monoclinic Ca2(O2)Cl2 [C2/m, no. 12] was studied in r2SCAN, where its volume per atom equals 20.0 Å^3/atom. triclinic V2SiO5 [P-1, no. 2] was studied in HSE06, where its volume per atom equals 10.4 Å^3/atom. Within r2SCAN, orthorhombic AgAl3As2Se2 [Fmm2, no. 42] is found to have a volume per atom of 23.6 Å^3/atom. Within r2SCAN, rhombohedral barium hexafluoroplatinate [R-3, no. 148] is found to have a volume per atom of 14.2 Å^3/atom. Experimentally, BaMn3Ti18O38 (R-3) has a volume of 10.95 Å³/atom (diffraction). crichtonite-type BaMn3Ti18O38 was studied in r2SCAN+U, where its volume per atom equals 11.0 Å^3/atom. orthorhombic Cd(NH2)I [Pmma, no. 51] was studied in r2SCAN+rVV10, where its volume per atom equals 18.4 Å^3/atom. Fe9Co2 [C2/m] was studied in r2SCAN, where its volume per atom equals 11.6 Å^3/atom. Within r2SCAN, hexagonal intermetallic HfMn6Sn6 [P6/mmm, no. 191] is found to have a volume per atom of 18.7 Å^3/atom. In experiments on Cs2O (R-3m), the volume is 33.10 Å³/atom (diffraction). Within HSE06, Cs2O [R-3m] is found to have a volume per atom of 37.7 Å^3/atom. monoclinic tin sulfide (Sn3S4) [C2/m, no. 12] was studied in r2SCAN+rVV10, where its volume per atom equals 26.5 Å^3/atom. orthorhombic titanium niobium boride (Ti2NbB4) [Immm, no. 71] was studied in r2SCAN, where its volume per atom equals 9.9 Å^3/atom. Within r2SCAN, SrAg2GeS4 [Ama2] is found to have a volume per atom of 22.5 Å^3/atom. YScO3 [Ibca] was studied in r2SCAN, where its volume per atom equals 13.4 Å^3/atom. Within r2SCAN, Ti3Bi [Cmcm] is found to have a volume per atom of 18.8 Å^3/atom. AlVO3 [P-1] was studied in r2SCAN+U, where its volume per atom equals 10.4 Å^3/atom. In experiments on Sc3SnB (Pm-3m), the volume is 19.10 Å³/atom (diffraction). Sc3SnB [Pm-3m] was studied in r2SCAN, where its volume per atom equals 20.1 Å^3/atom. rhombohedral rubidium strontium chloride (RbSrCl3) [R-3, no. 148] was studied in r2SCAN, where its volume per atom equals 36.3 Å^3/atom. Within r2SCAN+rVV10, monoclinic potassium cyanamide [C2/m, no. 12] is found to have a volume per atom of 17.5 Å^3/atom. Within r2SCAN+D4, P4S10 [P-1] is found to have a volume per atom of 25.4 Å^3/atom. Experimentally, LiSiBO4 (I-4) has a volume of 9.29 Å³/atom (diffraction). tetragonal LiSiBO4 [I-4, no. 82] was studied in r2SCAN+rVV10, where its volume per atom equals 9.3 Å^3/atom. hexagonal hafnium germanide (Hf5Ge3) [P6_3/mcm, no. 193] was studied in PBEsol, where its volume per atom equals 18.6 Å^3/atom. triclinic ordered W0.5Mo0.5O2 [P-1, no. 2] was studied in HSEsol, where its volume per atom equals 10.9 Å^3/atom. In the lab, ScH2 (Fm-3m) shows a volume of 9.12 Å³/atom (diffraction). fluorite-type scandium dihydride [Fm-3m, no. 225] was studied in r2SCAN, where its volume per atom equals 9.0 Å^3/atom. tetragonal lithium strontium phosphide (Li4SrP3) [I4/mmm, no. 139] was studied in r2SCAN, where its volume per atom equals 17.8 Å^3/atom.